- Ca<sub>2</sub>NiRu<sub>2</sub>(0001) slab in R-3m, spin-restricted: PBEsol specific surface energy 0.3 J/m^2
- Ac<sub>3</sub>Te<sub>2</sub>Se<sub>2</sub> in I2<sub>1</sub>3: r²SCAN+rVV10 surface energy γ of the lowest-energy face in its most stable termination 0.42 J/m^2
- InSbO<sub>2</sub>F<sub>4</sub> in C2/m: r²SCAN+rVV10 formation energy per atom -2.2 eV/atom
- nickel nitrate (Ni(NO<sub>3</sub>)<sub>2</sub>) in P2<sub>1</sub>/c: r²SCAN+U+rVV10 bulk modulus B<sub>0</sub> 48 GPa
- calcium fluosilicate in R-3: r2SCAN shear modulus G 20 GPa, Young's modulus E 38 GPa
- hexagonal beryllium nitride: r2SCAN total magnetic moment per atom 0.0 μB/atom
- V<sub>10</sub>Re<sub>3</sub>Fe<sub>3</sub>Sb<sub>2</sub> in Pmm2: r2SCAN ρ<sub>calc</sub> 9.16 g cm⁻³, cohesion energy 5.13 eV/atom, N(E<sub>F</sub>) 0.61 per eV per atom
- Ti<sub>2</sub>ReCoNiGa in P3m1: r2SCAN formation energy per atom -0.5 eV/atom
- NaTeO<sub>3</sub> in P2<sub>1</sub>/c: HSE06 calculated bandgap 1.6 eV
- La23RuO26(O2)11 in Pm: HSE06 calculated bandgap 2.8 eV
- Mo2GeC in P63/mmc, (20-21) surface: r2SCAN specific surface energy 1.6 J/m^2
- AgBiO3 in Pnn2: r2SCAN volume 15 Å³/atom; vs measured: AgBiO3 (R-3): volume 14.81 Å³/atom (diffraction)